First-principles data

GW (G₀W₀@PBE) gives cubic Si3As4 [P-43m] (lattice parameters set to Ge3As4 values) a computed smallest direct gap of 0.968 eV. DFT-PBEsol gives beta-NaFeO2-type MgSiN2 (+3% isotropic strain within the (010) plane) a computed smallest direct gap of 4.041 eV. When MgSiN2 (Pna21) is measured, the smallest direct gap is 6.35 eV (film, optical transmittance). DFT-HSE06 gives trigonal Sc2Ge2Te5 [P-3m1] (-1.2% isotropic strain within the (0001) plane) a computed smallest direct gap of 1.061 eV. DFT-HSE06 predicts that cubic OsGe [P2_13] has a computed smallest direct gap of 1.023 eV. HSE06@PBE predicts that monoclinic Ge2SiN4 [Cc] ([010]–[001] shear strain: +3.38%) has a computed smallest direct gap of 4.212 eV. PBEsol+D3 gives KAlO2 [Fd-3m] a computed smallest direct gap of 2.972 eV. DFT-r2SCAN predicts that orthorhombic In2O3 [Pbcn] has a computed smallest direct gap of 1.333 eV. When In2O3 (cubic, Ia-3) is measured, the band gap is 2.8 eV (direct). HSE06@PBE predicts that orthorhombic Na2TeO3 [Pma2] (under uniaxial strain of +1.5% in the [100] direction, other dimensions fixed) has a computed smallest direct gap of 4.435 eV. DFT-PBE predicts that tetragonal Ge2ZrSnO6 [P4/mmm] has a computed smallest direct gap of 1.587 eV. DFT (LDA) gives rhombohedral Y2CdP2Br2 [R3m] (+1.5% isotropic strain within the (0001) plane) a computed smallest direct gap of 0.365 eV. PBE+D3(BJ) predicts that K2NaAlF6 [Fm-3m] has a computed smallest direct gap of 7.176 eV. PBE0 predicts that hexagonal In4O4SeS [P-6m2] (-0.5% isotropic strain within the (0001) plane) has a computed smallest direct gap of 0.582 eV. HSE06@PBE predicts that Pb2AsTaO6 [Amm2] (+2% uniaxial strain along [001], other dimensions held) has a computed smallest direct gap of 2.533 eV. PBE0@PBE predicts that orthorhombic Pb2ZrSnO6 [Pmm2] has a computed smallest direct gap of 4.535 eV. vdW-DF2 predicts that NiO2 [I4/m] has a computed smallest direct gap of 0.477 eV. rSCAN gives tetragonal Tl4PbTe3 [I4/mcm] (+2.25% isotropic strain within the (001) plane) a computed smallest direct gap of 0.684 eV. Experiment gives unstrained Tl4PbTe3 (tetragonal, I4/mcm) a band gap of 0.19 eV (single crystal, ellipsometry / UV-vis diffuse reflectance). PBE0@PBE predicts that monoclinic PdSeO4 [C2/c] ([100]–[010] shear strain: +2.4%) has a computed smallest direct gap of 4.036 eV. r2SCANh predicts that 51R-SiC has a computed smallest direct gap of 4.142 eV. When SiC (cubic, F-43m) is measured, the smallest direct gap is 6.0 eV (300 K). DFT-r2SCAN predicts that cubic Ga3YN4 [P-43m] (lattice parameters set to Ga3InN4 values) has a computed smallest direct gap of 2.542 eV. HSE06@PBE gives Mo2SSe3 [P-6m2] (+0.75% biaxial strain in the (0001) plane) a computed smallest direct gap of 1.410 eV. PBE+D3(BJ) predicts that TiPtS2Se2 [Pm] (remark: doubtful: the gap is so narrow that the bands may be crossed or inverted) has a computed smallest direct gap of 0.430 eV. DFT-r2SCAN gives tetragonal HfWO5 [I4mm] (pressurized to 12 GPa) a computed smallest direct gap of 2.262 eV. GW (G₀W₀@PBEsol) gives cubic BaSrMgTeO6 [F-43m] a computed smallest direct gap of 4.513 eV. DFT-r2SCAN gives monoclinic In4Al2P3Sb3 [Cm] (-1.5% isotropic strain within the (001) plane) a computed smallest direct gap of 0.536 eV. LAK gives trigonal YScAlN3 [P3m1] (under uniaxial strain of +1.6% in the [1-100] direction, other dimensions fixed) a computed smallest direct gap of 2.208 eV. DFT (LDA) gives Mg2Zn5O7 [R3m] a computed smallest direct gap of 0.952 eV. DFT-PBE gives monoclinic ordered Si0.5Ge0.5 [Cm] a computed smallest direct gap of 1.013 eV. DFT-PBE predicts that CuInGeS4 [I-4] (-2.4% biaxial strain in the (001) plane) has a computed smallest direct gap of 1.048 eV. HSE06@PBE predicts that beta-Si3N4 (+0.5% isotropic strain within the (0001) plane) has a computed smallest direct gap of 6.070 eV. In the lab, unstrained Si3N4 (c (cubic), Fd-3m) shows a band gap of 4.8 eV. HSEsol gives orthorhombic ordered Si0.5Ge0.375Sn0.125 [Pmm2] a computed smallest direct gap of 0.572 eV. DFT-r2SCAN gives Mg2TiSiO6 [R3] (+3% uniaxial strain along [0001]) a computed smallest direct gap of 3.817 eV. HSE06@PBE gives trigonal Ge2P2Te5 [P-3m1] a computed smallest direct gap of 0.465 eV.